DFT results

Within r²SCAN, Ta7Mo [Cmmm] (-0.8% biaxial strain in the (010) plane) is found to have a V/N of 18 A^3/atom. Within AM05, NbAsP [C2/m] (+3.6% shear strain between [001] and [010]) is found to have an elastic strain energy of 7.412 meV/atom and a shear stress τ of 3.940 GPa. ordered Ba₀.₅Sr₀.₅MoO₄ [Pm] ((100) in-plane biaxial strain of +1.6%, no out-of-plane cell relaxation) was studied in HSE06, where its calculated minimum vertical band gap equals 5.689 eV, its elastic strain energy equals 2.537 meV/atom and its ⟨σ∥⟩ (tension positive) equals 1.476 GPa. As measured, Ba0.5Sr0.5MoO4 (alloy, I41/a) has a band gap of 4.71 eV (nanostructure, UV-visible absorption). Within B3PW91, Be₃HgS₂Se₂ [Fmm2] is found to have a calculated bandgap energy of 3.2 eV. Within LDA+SOC, metallic rhodium (Rh) [P6₃/mmc] is found to have a V/N of 13 A^3/atom. As measured, Rh (Fm-3m) has a volume of 13.75 Å³/atom (diffraction). Within PBEsol, MgYScPt₂ [I4̄m2] ((001) in-plane biaxial strain of +1.5%, no out-of-plane cell relaxation) is found to have a lowest q = 0 optical phonon frequency ν_opt (minus sign if imaginary) of 55.46 cm⁻¹. TlErTe₂ [R3̄m] was studied in PBEsol+SOC (remark: not the ground state), where its maximum local spin moment equals 2.422 μB. Within OFR2, Ta₂NbSiC₄ [P3m1] is found to have a V/N of 13 A^3/atom. SrAuP [P6̄m2] was studied in PET-MAD-S 1.6 (machine-learned potential), where its C44 equals 34.64 GPa, its Poisson's ratio νH in the Hill approximation equals 0.237, its polycrystalline P-wave velocity equals 3.977 km s⁻¹, its isotropic aggregate VS equals 2.335 km s⁻¹ and its ΘD (elastic) equals 270.2 K. Within LDA (VWN), CrMoNi₈ [P4/m] is found to have a density of states within about 0.4 eV of the Fermi energy of 1.215 states/eV per atom. delafossite silver aluminium oxide [R3̄m] (+1% isotropic strain within the (0001) plane) was studied in DD-RSH-CAM, where its calculated minimum vertical band gap equals 5.159 eV. CoPdAg₂In [P3m1] (+1.6% isotropic strain within the (0001) plane) was studied in r²SCAN, where its lowest q = 0 optical phonon frequency ν_opt (minus sign if imaginary) equals 85.82 cm⁻¹.